Calculated properties

rhombohedral S$_6$V$_2$W in R$\bar{3}$ by HSE06 hybrid DFT (remark: doubtful: it includes the strain energy of another functional's geometry) → formation energy per atom -0.76 eV/atom
Y2PtCu in P4/mmm by r2SCAN+D3(BJ)-ATM → formation energy per atom -0.79 eV/atom
CrFe4Pd in F-43m by HSE06 hybrid DFT → formation energy per atom 0.13 eV/atom
rhombohedral Au$_3$Bi$_2$H$_3$La$_3$Sb in R3 by PET-OMAD-S (machine-learned potential) → formation energy per atom -0.68 eV/atom
rhombohedral AlB$_3$PSb$_3$ in R3m by GGA-PBEsol → formation energy per atom 0.36 eV/atom
Nb3MoS8 in R3m by rVV10 → formation energy per atom -1.11 eV/atom
orthorhombic LaSiZn in Imma by GGA-PBEsol → formation energy per atom -0.60 eV/atom
orthorhombic NiPrSi$_2$ in Amm2 by r2SCAN meta-GGA (remark: doubtful: the cells may be in different spin or electronic states, so their differences needn't come from the stated change) → formation energy per atom -0.54 eV/atom
MnP-type palladium monogermanide by GGA-PBEsol → formation energy per atom -0.51 eV/atom
Zn2ZrO4 in Imma by HSE06 hybrid DFT → formation energy per atom -2.32 eV/atom
orthorhombic Ba$_4$H$_4$SeTe in Cmmm by LDA+SOC (remark: doubtful: it includes the strain energy of another functional's geometry) → formation energy per atom -1.13 eV/atom
cubic KN$_2$P in Fd$\bar{3}$m by PET-OMat-S (machine-learned potential) → formation energy per atom -0.57 eV/atom
tetragonal Ag$_2$CuW in P4/mmm by r2SCAN meta-GGA → formation energy per atom 0.47 eV/atom
orthorhombic IrSbSe in Pmn2$_1$ by rev-vdW-DF2 (remark: doubtful: it includes the strain energy of another functional's geometry) → formation energy per atom -0.41 eV/atom
monoclinic HgSn$_2$Te$_4$Zn in C2/m by PET-MAD-S 1.6 (machine-learned potential) → formation energy per atom -0.22 eV/atom
tetragonal AsRu$_2$SiY in I4mm by MS2 → formation energy per atom -0.84 eV/atom
trigonal C$_3$Nb$_4$Ta$_2$ in P$\bar{3}$m1 by r2SCAN+SOC → formation energy per atom -0.66 eV/atom
tetragonal Nb$_2$Se in P4/nmm by SCAN+rVV10 → formation energy per atom -0.59 eV/atom
hexagonal AgNaSe in P6$_3$/mmc by HSE06 hybrid DFT → formation energy per atom -0.70 eV/atom
hexagonal tantalum diarsenide (TaAs$_2$) in P6$_2$22 by PET-OMat-S (machine-learned potential) → formation energy per atom -0.12 eV/atom
Al4CO4 in I-4 by DFT-LDA → formation energy per atom -2.50 eV/atom [experiment: Al4CO4 (Cmc21): formation enthalpy = -2303 kJ/mol, or -2.652 eV/atom (powder, 298.15 K, vapour pressure measurements)]
GaNbO4 in Pnc2 by optPBE-vdW → formation energy per atom -2.53 eV/atom
tetragonal PtTi$_4$Zn in P4/mmm by GGA-PBEsol → formation energy per atom -0.44 eV/atom
monoclinic InNa$_3$O$_8$P$_2$ in C2/m by SevenNet-0+D3(BJ) (machine-learned potential) → formation energy per atom -2.27 eV/atom